Computed values

WMo₃S₈ (Imm2, orthorhombic); GFN1-xTB (tight binding) (remark: doubtful: it relaxed to a cell whose proportions differ from the given one's by over 8%); lowest optical-branch frequency at the BZ center (negative for an imaginary mode): 21.69 cm⁻¹
SnSi₂Ge₃ (Imm2, orthorhombic); DFT-LDA; bulk modulus B_0: 74 GPa
orthorhombic tridymite (silicon dioxide) (C222₁, orthorhombic), -2.4% biaxial strain in the (100) plane; PET-OMat-S (machine-learned potential); volume: 15 Å3/atom [expt.: unstrained SiO2 (C2221): volume = 15.08 Å³/atom (diffraction)]
PbAl₂SnO₆ (P4/mmm, tetragonal); DFT-LDA (remark: doubtful); mean density of states in a window of roughly ±0.2 eV centred on E_F: 0.192 states/eV per atom
Pb₂SSe, two-dimensional (2D) nanosheet, +2% uniaxial strain along a shortest lattice vector; MACE-MPA-0 (machine-learned potential); E_strain: 1.620 meV atom⁻¹; uniaxial membrane stress (negative in compression): 0.547 N/m
ZnNi₂O₄ (I4₁/a, tetragonal); PBE+U; formation energy: -1.2 eV atom⁻¹
Ta₄NiAl₁₁ (C222, orthorhombic), -1% biaxial strain in the (001) plane; DFT-LDA; lattice parameter a: 5.269 angstrom; unit cell dimension b: 8.399 angstrom; cell parameter along the c axis: 10.69 angstrom; calculated density: 7.576 g cm⁻³; mean nearest-neighbour (NN) spacing: 2.620 angstrom; minimum first-shell coordination distance d_min of Al: 2.567 angstrom
α-cobalt (P6₃/mmc, hexagonal); MEAM (force field); volume: 11 Å3/atom [expt.: volume = 11.08 Å³/atom (diffraction)]
Tl3AsS3 (R3m); rSCAN; CBM effective mass: 0.34 mₑ
cubic tricesium hexafluoroaluminate, +2% uniaxial strain along [111]; DFT (PBEsol); E_strain: 0.187 meV atom⁻¹; uniaxial stress (+ tensile, − compressive): 0.072 GPa
K₂AuCl₃ (P3̄m1, trigonal); PBE+D3; hole effective mass m_h* harmonically averaged over directions: 1.717 mₑ
CoAuAl₃ (P3m1, trigonal), +2% uniaxial strain along [0001], other dimensions held; DFT (PBE); mean density of states in a window of roughly ±0.2 eV centred on E_F: 0.230 states/eV per atom